Calculated properties

Crystal & Symmetry & experimental value & Method & Remark & Result \\
\hline
PbS(100) covered by Xe(100) & - & - & r2SCAN+rVV10 & - & work of separation 0.194 J/m²; shortest distance across 4.21 Å; interface dipole -0.152 eV \\
P42/nmc HfO2(101) on P63/mmc MoTe2(0001) & - & - & r2SCAN+rVV10 with HSE06 band edges & - & valence offset (film less substrate) -2.74 eV; conduction offset (film less substrate) 2.36 eV \\
Cu3NbSe4(110) covered by TiO2(112) [I4_1/amd] & - & - & r2SCAN+rVV10 & - & work of separation 0.454 J/m²; shortest distance across 1.90 Å; interface dipole 0.480 eV \\
PbS(100) covered by BaSe(100) & - & - & r2SCAN+rVV10 & - & work of separation 0.484 J/m²; shortest distance across 3.20 Å; interface dipole -0.668 eV \\
HfS2 on MoSeS & - & - & HSE06 with r2SCAN's spin-orbit shift & - & computed lower sheet's gap 1.94 eV; computed upper sheet's gap 2.01 eV \\
Ta(110) on BeO(10−10) (wurtzite structure) & - & - & r2SCAN+rVV10 & - & spacing 2.34 Å \\
interface of β-Al0.25In0.25Ga1.5O3 with β-Al0.5In0.25Ga1.25O3, coherently strained to (010)-oriented β-Al0.25In0.25Ga1.5O3 & - & - & a dielectric-dependent hybrid with spin–orbit coupling & this method failed a lab check: barrier for holes & hole barrier from the first layer into the second -0.0700 eV \\
Co2FeAl(111) on BeSiN2(010) & - & - & r2SCAN+rVV10 with HSE06 band edges & this method failed a lab check: a barrier's change between two metals on one substrate & electron barrier 3.55 eV; hole barrier 2.95 eV \\
monolayer MoTeS stacked on monolayer PdSe2 & - & - & r2SCAN+rVV10 with HSE06 band edges & - & electron barrier from the lower sheet into the upper -0.963 eV \\
Fm-3m Pt(100) on P4/nmm PbClF(001), fit 2 & - & - & r2SCAN+rVV10 & - & shortest distance across 2.39 Å; interface dipole 0.383 eV \\
1L-antimonene on a VN(100) electrode & - & - & r2SCAN+rVV10 & - & unrelaxed work of separation 0.551 J/m²; spacing 3.01 Å; work function of the contact 3.78 eV; change of vacuum level on adding the sheet 0.116 eV \\
P63mc AlN(0001)A on F-43m SiC(111)B & - & the interface of AlN with SiC: valence band offset 1.4 eV (in size, (0001) face); the interface of SiC with AlN: conduction band offset 1.7 eV (AlN's edge is the higher, SiC is the 4H polytype) & r2SCAN+rVV10 with HSE06 band edges & - & valence offset (film less substrate) -1.13 eV; conduction offset (film less substrate) 2.29 eV \\
interface of InGaSb (18.75% In) with In0.4375Al0.5625As0.75Sb0.25, coherently strained to (001)-oriented GaSb & - & - & HSE06 with spin–orbit coupling & - & electron barrier from the first layer into the second -0.0901 eV; hole barrier from the first layer into the second 0.638 eV; computed first layer's gap 0.425 eV; computed second layer's gap 0.973 eV \\
NaCl(110)/SiO2(100) [P4_12_12] heterojunction, lattice match 2 & - & - & r2SCAN+rVV10 with HSE06 band edges & - & valence offset (film less substrate) 1.19 eV; conduction offset (film less substrate) 0.316 eV \\
Fm-3m Ir(100) on Pnma SrHfO3(010), fit 3 & - & - & r2SCAN+rVV10 & - & shortest distance across 2.09 Å; interface dipole 1.90 eV \\
MnTe(11-20)/tetragonal HfO2(101) heterojunction & - & - & r2SCAN+rVV10 with HSE06 band edges & - & valence offset (film less substrate) 4.07 eV; conduction offset (film less substrate) -1.17 eV \\
Ge(100) covered by YSb(100) & - & - & r2SCAN+rVV10 & this method failed a lab check: work of separation & work of separation 1.19 J/m² \\
V8N(110) on K3Bi(10-11) & - & - & r2SCAN+rVV10 with HSE06 band edges & this method failed a lab check: a barrier's change between two metals on one substrate & electron barrier -0.433 eV \\
Pt2Si(112) covered by CrO2(110) & - & - & r2SCAN+rVV10 & - & work of separation 1.88 J/m²; shortest distance across 1.68 Å; contact potential 0.890 eV \\
ScAlO3 & P63/mmc & ScAlO3 (Pnma): volume 9.30 Å³/atom (293 K, diffraction) & r²SCAN & - & volume 10.3 Å³ per atom \\
MgTiO3(10-14) covered by NaAlF4(010) & - & - & r2SCAN+rVV10 & - & work of separation 0.584 J/m²; shortest distance across 2.17 Å; interface dipole -1.44 eV \\
ilmenite-type CaSnO3(10-14) covered by SiGe(110) & - & - & r2SCAN+rVV10 & - & work of separation 1.90 J/m²; shortest distance across 1.64 Å; interface dipole 1.11 eV \\
ScF3(110) covered by Ti(10-11) & - & - & r2SCAN+rVV10 & - & shortest distance across 2.01 Å; interface dipole -1.71 eV \\
GaAsO4(0001) covered by CuAl2(110) & - & - & r2SCAN+rVV10 & this method failed a lab check: work of separation & work of separation 2.10 J/m² \\